r²SCAN run on AuCu2In (space group Pmmm), on the lattice of AuAg2In finished: avg. NN distance rNN = 2.903 Å, average of the 12 shortest interatomic distances from the Cu site = 2.964 Å
HSE run on 2H-CuAlO2 (space group P63/mmc), -2% biaxial strain in the (11-20) plane finished: calculated energy band gap = 3.7 eV
r²SCAN run on manganese (space group R-3m) finished: V/N = 10 A^3/atom [expt.: Mn (I-43m): volume 12.20 Å³/atom (diffraction)]
SG4 run on SrPd2Al3 (space group P6/mmm) finished: enthalpy of formation = -0.7 eV/atom
SG4 run on CsNaPH (space group P3m1), at 2 GPa finished: calculated energy band gap = 1.4 eV
LDA run on GeAs2S4 (space group R-3m) finished: minimum optical phonon frequency ω_min at the Γ point (imaginary modes negative) = 49.40 cm^-1
rev-vdW-DF2 run on strontium tungstate (space group P2/c) (remark: doubtful: it includes the strain energy of another functional's geometry) finished: E − E(I41/a) = 56.66 meV/atom
LDA run on InAl3As2Sb2 (space group R3m), +1.5% biaxial strain in the (0001) plane finished: V/N = 27 A^3/atom
rev-vdW-DF2 run on GaAlO3 (space group R3m), at 1 GPa finished: calculated energy band gap = 2.7 eV [expt.: GaAlO3 (alloy, R-3c): band gap 6.45 eV (film, XPS energy-loss onset)]
GGA-PBEsol run on K2TeO4 (space group I4/mmm) finished: hole effective mass mh* harmonically averaged over directions = 2.101 m_e, Hill shear modulus = 41.67 GPa, polycrystalline Young's modulus (Hill) = 104.7 GPa, elastic constant C11 = 210.5 GPa, elastic constant C12 = 22.12 GPa
r²SCAN run on In2SbGaAlAs5 (space group Cm), +3% uniaxial strain along [001] (remark: without LO-TO splitting) finished: top zone-centre optical mode = 347 cm^-1
HSE03 run on NiAs-type SnCu, +2.4% biaxial strain in the (10-10) plane, other dimensions held (remark: doubtful: the k-mesh, or the interpolation on it, may be too coarse) finished: near-Fermi-level density of states (DOS, window half-width ≈ 0.2 eV) = 0.302 states/eV per atom, avg. Fermi velocity vF = 12.38 10⁵ m/s